Computed values

DFT (r2SCAN) run on ThRhP in I4_1md finished: mean atomic volume = 19.9 A^3/atom
DFT (r2SCAN) run on YRh2Ge2 in I4/mmm finished: mean atomic volume = 17.4 A^3/atom; vs experiment: volume = 17.18 Å³/atom (diffraction)
r2SCAN+rVV10 run on KLa3P2Te2 in R-3m finished: mean atomic volume = 32.4 A^3/atom
DFT (r2SCAN) run on WBe71 in P-62m finished: mean atomic volume = 8.1 A^3/atom